{"formula": "C40H24S2", "sg": "P-1", "case": "at 3 GPa", "observed": "C40H24S2 (P-1): optical gap = 1.81 eV (film, UV-vis absorption onset)", "xc": "HSE06+D3(BJ)", "computed lowest direct bandgap [eV]": 0.946}
{"formula": "Mg3Y2Lu2Co2", "sg": "C2/m", "case": "C2/m order with 42% unlike pairs", "xc": "r²SCAN", "average volume per atom [Å³/atom]": 23}
{"formula": "BaCd2", "sg": "Imma", "xc": "HSE06", "average DOS within approximately ±0.4 eV of the Fermi level [states/eV per atom]": 0.690, "modulus of rigidity (Hill average) [GPa]": 4.74, "polycrystalline Young's modulus (Hill) [GPa]": 13.41, "Poisson's ratio (Voigt–Reuss–Hill average)": 0.416, "longitudinal sound speed in the polycrystalline material [km s⁻¹]": 2.322, "transverse elastic wave velocity in the polycrystal [km s⁻¹]": 0.879}
{"formula": "Cs2SnCl2At2", "sg": "I4/mmm", "xc": "PBEsol", "average volume per atom [Å³/atom]": 42}
{"formula": "Fr3KBr4", "sg": "Cmmm", "case": "+3% [010] uniaxial strain, lateral dimensions fixed", "xc": "rSCAN", "remark": "doubtful", "direction-averaged hole mass mh (harmonic mean) [mₑ]": 1.480}
{"formula": "MgVO3", "sg": "Cmcm", "case": "biaxially strained by -3% in the (010) plane", "xc": "r²SCAN", "distance from O to its farthest first-shell neighbor [Å]": 2.012, "strain perpendicular to the (010) plane [%]": 2.532}
{"formula": "Tl2LiAlH6", "sg": "Fm-3m", "xc": "HSE06", "calculated density [g/cm^3]": 6.056, "mean nearest-neighbour distance [Å]": 2.021, "a [Å]": 7.895, "average nearest-neighbor distance at the 12-coordinate Tl site [Å]": 2.798}
{"formula": "Ag3TiF7", "sg": "Cm", "xc": "LDA", "remark": "doubtful: it includes the strain energy of another functional's geometry", "heat of formation [eV/atom]": -2.1}